Q: What does EAM (force field) give for TiAgAl2 (P4/mmm) (remark: doubtful: it relaxed to a cell whose proportions differ from the given one's by over 8%; without LO-TO splitting)?
A: The maximum zone-center phonon frequency (no LO-TO splitting) is 273 1/cm.

Q: What does DFT-PBEsol give for trigonal B2 Ga1 P3 (P3m1) (remark: without LO-TO splitting)?
A: The maximum zone-center phonon frequency (no LO-TO splitting) is 750 1/cm.

Q: What does PET-OMAD-S (machine-learned potential) give for B2 NiAl (remark: without LO-TO splitting)?
A: The maximum zone-center phonon frequency (no LO-TO splitting) is 297 1/cm.

Experimentally, unstrained Ca1 F2 (fluorite, Fm-3m) has a highest zone-centre phonon of 320 cm⁻¹ (Raman spectroscopy).
Q: What does DFT-PBEsol give for cubic Ca1 F2 (Fm-3m) (+1.5% equibiaxial strain in (001)) (remark: without LO-TO splitting)?
A: The maximum zone-center phonon frequency (no LO-TO splitting) is 321 1/cm.

Q: What does DFT (r2SCAN) give for trigonal C3 Hf2 Ti1 (P-3m1) (remark: without LO-TO splitting)?
A: The maximum zone-center phonon frequency (no LO-TO splitting) is 689 1/cm.

Q: What does PET-OMAD-S (machine-learned potential) give for tetragonal Al2 Ru3 Ti1 (P4/mmm) (remark: without LO-TO splitting)?
A: The maximum zone-center phonon frequency (no LO-TO splitting) is 344 1/cm.

As measured, AlP (F-43m) has a zone-centre TO phonon of 54.6 meV (300 K).
Q: What does DFT-PBEsol give for zinc-blende AlP (F-43m) (remark: without LO-TO splitting)?
A: The maximum zone-center phonon frequency (no LO-TO splitting) is 435 1/cm.

Task: estimate the PET-MAD-S 1.6 (machine-learned potential) result for HfTi2CN2 (P3m1) (remark: without LO-TO splitting).
Answer: maximum zone-center phonon frequency (no LO-TO splitting) 630 1/cm